DFT results

BH$_8$NaO$_7$ (P-1), under biaxial strain of +1% in the (001) plane | PBE+D3(BJ) | lattice constant a 6.680 Å | lattice constant b 7.051 Å | lattice constant c 7.199 Å | density 1.780 g/cm³ | mean distance to the nearest neighbour 1.153 Å | shortest distance from H to its first shell of neighbours 0.978 Å; vs experimental value: BH8NaO7 (P-1): a = 6.837 Å (single crystal, single-crystal X-ray diffraction, on the paper's own axes); unstrained BH8NaO7 (P-1): density 1.7 g/cm³
Ta3WC4 (C2/c), +1.6% uniaxial strain along [100] | GGA-PBEsol | calculated band gap 0.00 eV
ordered Mg$_{0.5}$Zn$_{0.5}$O (P4/mmm), under biaxial strain of +1.5% in the (001) plane | GGA-PBEsol | strain normal to the (001) plane -1.238 %
vacancy-ordered double perovskite cesium hexachlorotellurate, under biaxial strain of +2% in the (001) plane | GGA-PBEsol | energy relative to the unstrained cell 1.031 meV/atom | mean in-plane stress, positive in tension 0.318 GPa
CoPt2Si6 (P-3m1) | SevenNet-l3i5 (machine-learned potential) | elastic constant C44 14.39 GPa | Poisson's ratio (Hill average) 0.434 | longitudinal speed of sound in a polycrystal 4.739 km/s | transverse speed of sound in a polycrystal 1.619 km/s | elastic Debye temperature 223.1 K
Ga$_4$N$_3$P (P-43m) | r²SCAN | lowest optical phonon at the zone centre (negative if imaginary) 166.1 cm⁻¹
HfN$_3$TaTi (Imm2) | GGA-PBE | density 11.56 g/cm³ | mean distance to the nearest neighbour 2.177 Å | lattice constant a 3.117 Å | lattice constant b 4.400 Å | lattice constant c 9.414 Å | mean distance from the Ta site to its 6 nearest neighbours 2.216 Å
Si$_3$Zr (I4/mmm), fixed ZrGa$_3$ cell | GGA-PBE | mean distance to the nearest neighbour 2.770 Å | mean distance from the Si site to its 12 nearest neighbours 2.935 Å
ordered CdSe$_{0.4}$Te$_{0.6}$ (R3m) | PET-MAD-S 1.6 (machine-learned potential) | formation energy -0.64 eV per atom
α-lead monoxide | r²SCAN+rVV10 | volume 19.7 Å³ per atom; vs experimental value: volume 19.83 Å³/atom (295 K, diffraction)
AlZn (Cm), under biaxial strain of +0.5% in the (001) plane | GGA-PBE | lattice constant a 9.423 Å | lattice constant b 2.847 Å | lattice constant c 7.945 Å | density 4.808 g/cm³ | mean distance to the nearest neighbour 2.787 Å | shortest distance from Zn to its first shell of neighbours 2.780 Å
AgAu$_2$Ni (F-43m), at 10 gigapascals | r²SCAN (remark: doubtful) | density of states within about 0.2 eV of the Fermi level 0.445 states/eV per atom
Lu$_2$NiO$_{12}$Si$_4$ (C2/m) | PBE+U | formation energy -3.31 eV per atom
CO$_6$Si$_2$ (C2) | SevenNet-l3i5 (machine-learned potential) (remark: without LO-TO splitting) | highest zone-center phonon 1149 cm⁻¹
tetragonal BeCdP4Si2 (I-4), pressure: 16 GPa | GGA-PBE (remark: without LO-TO splitting) | highest zone-center phonon 642 cm⁻¹
ordered V$_3$Ge$_{0.5}$Si$_{0.5}$ (Pm-3), under uniaxial strain of +1% in the [001] direction | GGA-PBE | density of states within about 0.2 eV of the Fermi level 1.405 states/eV per atom | energy relative to the unstrained cell 0.501 meV/atom | uniaxial stress, positive in tension 1.729 GPa